First-principles data

marcasite-type OsSb2 was studied in r2SCAN+D4, where its formation energy from the elements equals -0.08 eV/atom. Experiment gives it a formation enthalpy of -22.2 kJ/mol (powder, high-temperature direct synthesis calorimetry).
rock-salt SnTe (geometry optimized at the r²SCAN+rVV10 level) was studied in HSE06 with spin-orbit coupling, where its calculated Eg (direct) equals 0.07 eV. Measurements on SnTe (Fm-3m) find a band gap of 0.18 eV (NaCl type, at L).
β-NaFeO2 was studied in HSEsol, where its formation energy from the elements equals -1.81 eV/atom. Experimentally, it has a formation enthalpy of -698.3 kJ/mol (orthorhombic, 298 K).
Within r2SCAN+D4, Bi12SiO20 (I23) is found to have a bulk modulus B of 68 GPa. Measurements on Bi12SiO20 (I23) find a bulk modulus of 63 GPa (powder, synchrotron X-ray diffraction under pressure).
Within HSE06+D3, galena (PbS) (Fm-3m) is found to have an effective isotropic shear modulus μ of 35.7 GPa, an E (polycrystalline average) of 90.4 GPa, a polycrystalline Poisson's ratio ν of 0.266, an elastic constant C11 of 164 GPa, an elastic constant C12 of 14.6 GPa and an elastic constant C13 of 14.6 GPa. Experimentally, PbS (Fm-3m) has a shear modulus of 33 GPa (cubic, polycrystal, 293 K, isotropic average from single-crystal data), a Young's modulus of 71.5 GPa (galena), a Poisson's ratio of 0.28 (galena, isotropic mean value for mineral), a C11 of 124 GPa (300 K) and a C12 of 29.8 GPa (galena, single crystal, 298 K).
Within r2SCAN0, C15 HfV2 (Fd-3m) is found to have an elastic constant C33 of 207 GPa, an elastic constant C44 of 74.0 GPa and an elastic constant C66 of 80.6 GPa. As measured, it has a C44 of 17 GPa (200 K, sound velocity).
Y3Fe5O12 (Ia-3d) was studied in DFT (r2SCAN), where its formation energy from the elements equals -2.55 eV/atom. When it is measured, the formation enthalpy is -4980 kJ/mol (cubic garnet, powder, 298 K, oxide melt drop solution calorimetry).
Within DFT-PBEsol, fluorite CaF2 (remark: without LO-TO splitting) is found to have a highest-frequency Γ mode without LO–TO splitting of 319 cm^-1. As measured, it has a highest zone-centre phonon of 320 cm⁻¹ (fluorite, Raman spectroscopy).
Within DFT (r2SCAN), cubic perovskite BaTiO3 is found to have a cohesive energy of 6.43 eV/atom.
CsOs2O6 (Fd-3m) was studied in vdW-DF-cx, where its longitudinal sound speed cl equals 5.79 km s⁻¹, its transverse speed of sound equals 3.37 km s⁻¹ and its θD equals 455 K. Measurements on it find a Debye temperature of 232 K (β-pyrochlore).
Within AM05, γ-Si3N4 (Fd-3m) is found to have an a-axis lattice constant of 7.742 Å. In the lab, it shows a = 7.8 Å (γ, powder, X-ray diffraction).
Within hybrid DFT (HSE06), chalcopyrite CuInTe2 is found to have an a-axis lattice constant of 6.248 Å and a c lattice constant of 12.533 Å. Experiment gives CuInTe2 (I-42d) a = 6.179, c = 12.36 Å (tetragonal).